{"compound": "GeHfO₆Si", "space_group": "P2", "method": "MACE-MPA-0 (machine-learned potential)", "volume [Å³ per atom]": 18}
{"compound": "Pd3Au3Sn2", "space_group": "Pmm2", "system": "-2.4% biaxial strain in the (001) plane, other dimensions held", "method": "r²SCAN", "remark": "doubtful", "energy relative to the unstrained cell [meV/atom]": 20.55}
{"compound": "HfTi", "space_group": "Pm-3m", "method": "TPSS", "density of states within about 0.2 eV of the Fermi level [states/eV per atom]": 2.148, "mean Fermi velocity [10⁵ m/s]": 3.045}
{"compound": "Co3Cu2", "space_group": "Immm", "method": "MACE-MPA-0 (machine-learned potential)", "bulk modulus [GPa]": 169}
{"compound": "LiBS2", "space_group": "R3m", "system": "at 6 GPa", "method": "mBJ", "electron effective mass [electron masses]": 0.48}
{"compound": "AlGa₅N₆", "space_group": "Cm", "method": "GFN1-xTB (tight binding)", "volume [Å³ per atom]": 13}
{"compound": "CuMo", "space_group": "P4/nmm", "method": "PBE", "volume [Å³ per atom]": 14}
{"compound": "AgAuPd₆Sn₄", "space_group": "P3̄m1", "system": "at 3 GPa", "method": "PBE", "lattice constant a [Å]": 4.592, "lattice constant c [Å]": 11.44, "density [g/cm³]": 11.27, "mean distance to the nearest neighbour [Å]": 2.741, "shortest distance from Ag to its first shell of neighbours [Å]": 2.844, "longest distance from Ag to its first shell of neighbours [Å]": 3.123}
{"compound": "BaO₇SnTi₂", "space_group": "Imma", "method": "PBEsol", "electron effective mass [electron masses]": 0.43}
{"compound": "ordered W₀.₅Mo₀.₅O₃", "space_group": "P4/n", "method": "PBEsol", "formation energy [eV per atom]": -2.1}
{"compound": "rock-salt LiCl", "space_group": "Fm-3m", "system": "+1% uniaxial strain along [111]", "method": "PET-MAD-S 1.6 (machine-learned potential)", "remark": "without LO-TO splitting", "highest zone-center phonon [cm⁻¹]": 187, "measured": "LiCl (Fm-3m): highest zone-centre phonon 201 cm⁻¹ (film, far-infrared transmission)"}
{"compound": "ordered SnS₀.₅Se₀.₅", "system": "2D sheet", "method": "SCAN", "remark": "doubtful", "electron affinity [eV]": 3.2}
{"compound": "AlGaIn₄N₆", "space_group": "Cm", "method": "PET-OMAD-S (machine-learned potential)", "lowest optical phonon at the zone centre (negative if imaginary) [cm⁻¹]": 83.26}
{"compound": "CaIPSr", "space_group": "Pmm2", "method": "PBE+D3(BJ)", "electron effective mass [electron masses]": 0.32}
{"compound": "C14 Laves phase Fe₂Ti", "space_group": "P6₃/mmc", "system": "(0001) in-plane biaxial strain of -3%", "method": "AM05", "density of states within about 0.4 eV of the Fermi level [states/eV per atom]": 1.251, "spin polarisation near the Fermi level [%]": -2.55, "largest spin moment on one atom [μB]": 0.807, "measured": "Fe2Ti (P63/mmc): ordered moment 1.4 μB (for Fe, the largest, on the 6h site, at 4 K)"}
{"compound": "Al₂CaO₆Zr", "space_group": "P4/mmm", "method": "PBEsol", "formation energy [eV per atom]": -3.0}
{"compound": "tetragonal O₃PbTi", "method": "PBE", "calculated smallest direct gap [eV]": 2.896}
{"compound": "BAs", "space_group": "P63/mmc", "system": "+4.5% uniaxial strain along [11-20], other dimensions held", "method": "vdW-DF", "energy relative to the unstrained cell [meV/atom]": 33.21, "uniaxial stress, positive in tension [GPa]": 11.00}
{"compound": "CdHgZn2S4", "space_group": "Cm", "method": "Stillinger-Weber (force field)", "volume [Å³ per atom]": 22}
{"compound": "ordered NiGe₀.₅Si₀.₅", "space_group": "P2₁/m", "system": "(001) in-plane biaxial strain of -2%", "method": "r²SCAN", "density of states within about 0.4 eV of the Fermi level [states/eV per atom]": 0.285}
{"compound": "As", "system": "2D sheet, in-plane ε_xx = ε_yy = -1%", "method": "PBE+D3", "electron affinity [eV]": 3.6}
{"compound": "Li6AsPO8", "space_group": "P23", "method": "r²SCAN", "volume [Å³ per atom]": 10}
{"compound": "WGeSi", "space_group": "P4/mmm", "method": "PBE", "remark": "doubtful: it includes the strain energy of another functional's geometry", "formation energy [eV per atom]": -0.1}
{"compound": "manganosite (MnO)", "method": "PBEsol", "remark": "not the ground state; doubtful", "density of states within about 0.2 eV of the Fermi level [states/eV per atom]": 0.527}
{"compound": "AgF₆Sn", "space_group": "P1̄", "method": "PBEsol", "density of states within about 0.2 eV of the Fermi level [states/eV per atom]": 0.735}
{"compound": "Ag₂AlCu", "space_group": "P3m1", "system": "at 2.5 GPa", "method": "LDA (VWN)", "density of states within about 0.2 eV of the Fermi level [states/eV per atom]": 0.214, "mean Fermi velocity [10⁵ m/s]": 9.773}
{"compound": "PbZnO2", "space_group": "R-3m", "method": "r²SCAN+rVV10", "calculated smallest direct gap [eV]": 0.386}
{"compound": "Mg2BVO6", "space_group": "R3", "method": "PBE", "electron effective mass [electron masses]": 2.89}
{"compound": "NaCl-type AlAs", "method": "PET-OMAD-S (machine-learned potential)", "volume [Å³ per atom]": 18, "measured": "AlAs (F-43m): volume 22.67 Å³/atom (diffraction)"}
{"compound": "IrPdSi₂", "space_group": "Pmn2₁", "system": "(001) in-plane biaxial strain of +3%", "method": "r²SCAN", "volume [Å³ per atom]": 15}
{"compound": "Na2TaNbO6", "space_group": "R3", "system": "-0.5% uniaxial strain along [0001]", "method": "PBEsol", "electron effective mass [electron masses]": 0.68}
{"compound": "ordered Sn₀.₂₅Si₀.₇₅O₂", "space_group": "P3", "system": "using the GeSi₃O₈ cell parameters", "method": "r²SCAN", "electron effective mass [electron masses]": 0.70}